{"compound": "t-HfO₂", "system": "-0.8% uniaxial strain parallel to [110]", "method": "PET-OMat-S (machine-learned potential)", "volume [Å³ per atom]": 11.2, "experimental value": "unstrained HfO2 (P21/c): volume 11.53 Å³/atom (diffraction)"}
{"compound": "K₂HgTiSe₄", "space_group": "I4̄2m", "method": "PBEsol", "volume [Å³ per atom]": 26.6}
{"compound": "WNi₄", "space_group": "I4/m", "system": "+2.4% uniaxial strain parallel to [110]", "method": "r2SCAN", "volume [Å³ per atom]": 11.5, "experimental value": "unstrained WNi4 (I4/m): volume 11.67 Å³/atom (diffraction)"}
{"compound": "HfV₆Mn₂", "space_group": "C2/m", "method": "HSE06", "volume [Å³ per atom]": 13.3}
{"compound": "N", "space_group": "R3̄c", "system": "external pressure of 0.5 GPa", "method": "r²SCAN+D3(BJ)", "remark": "doubtful: the pseudopotential, basis or grid may have caused an error", "volume [Å³ per atom]": 17.7}
{"compound": "RuRh₈", "space_group": "I4/mmm", "system": "(001)-plane biaxial strain: +2%", "method": "PET-OMAD-S (machine-learned potential)", "volume [Å³ per atom]": 13.8}
{"compound": "Li₃AsSe₄", "space_group": "P4̄3m", "method": "BEEF-vdW", "volume [Å³ per atom]": 24.6}
{"compound": "PdPtSi₂S₆", "space_group": "Cm", "method": "rev-vdW-DF2", "volume [Å³ per atom]": 20.7}
{"compound": "C15 ZrFe2", "space_group": "Fd-3m", "system": "-0.5% biaxial strain in the (001) plane", "method": "EAM (force field)", "volume [Å³ per atom]": 13.6, "experimental value": "unstrained ZrFe2 (Fd-3m): volume 14.83 Å³/atom (diffraction)"}
{"compound": "TiPt₈", "space_group": "I4/mmm", "system": "+1% uniaxial strain parallel to [001]", "method": "GFN1-xTB (tight binding)", "volume [Å³ per atom]": 16.8, "experimental value": "unstrained TiPt8 (I4/mmm): volume 14.96 Å³/atom (diffraction)"}
{"compound": "Mg₂SnCdSe₄", "space_group": "C2/m", "system": "(010)-plane biaxial strain: -1.5%", "method": "r2SCAN", "volume [Å³ per atom]": 22.5}
{"compound": "La₂PbZrO₆", "space_group": "R3", "method": "HSE06", "volume [Å³ per atom]": 16.4}
{"compound": "UCuSn", "space_group": "P63/mmc", "method": "r2SCAN", "volume [Å³ per atom]": 20.2}
{"compound": "Re₅Al", "space_group": "Cmmm", "method": "MS-B86bl", "volume [Å³ per atom]": 14.5}
{"compound": "ScInPbI6", "space_group": "P312", "method": "PBEsol", "volume [Å³ per atom]": 41.7}
{"compound": "FeGeO₂", "space_group": "Cm", "method": "rev-vdW-DF2", "volume [Å³ per atom]": 12.0}
{"compound": "Zr₄Ni₄Si₃Ge", "space_group": "Pm", "method": "HSE06", "volume [Å³ per atom]": 15.0}
{"compound": "MgCoAu₂B", "space_group": "P4/mmm", "method": "r2SCAN", "volume [Å³ per atom]": 14.8}
{"compound": "C10H4Cl5NO2S", "space_group": "P-1", "system": "-1% uniaxial strain along [001]", "method": "rVV10", "volume [Å³ per atom]": 14.8, "experimental value": "unstrained C10H4Cl5NO2S (P-1): volume 15.86 Å³/atom (294 K, diffraction)"}
{"compound": "Na2Bi2O2SSe", "space_group": "Cmm2", "system": "P4mm order", "method": "PBEsol", "remark": "doubtful: it relaxed to a cell whose proportions differ from the given one's by over 8%", "volume [Å³ per atom]": 18.8}
{"compound": "C8H10N2", "space_group": "P21/c", "method": "HSE06+D3(BJ)", "volume [Å³ per atom]": 8.9, "experimental value": "volume 9.35 Å³/atom (295 K, diffraction)"}
{"compound": "AuIn8", "space_group": "I4/mmm", "method": "r2SCAN", "volume [Å³ per atom]": 24.9}
{"compound": "corundum-type Ti₂O₃", "system": "-1.5% uniaxial strain parallel to [11̄00]", "method": "PET-OMat-S (machine-learned potential)", "volume [Å³ per atom]": 10.5, "experimental value": "unstrained Ti2O3 (R-3c): volume 10.53 Å³/atom (diffraction)"}
{"compound": "YFeB", "space_group": "P4/nmm", "system": "external pressure of 4 GPa", "method": "PET-OMat-S (machine-learned potential)", "volume [Å³ per atom]": 15.2}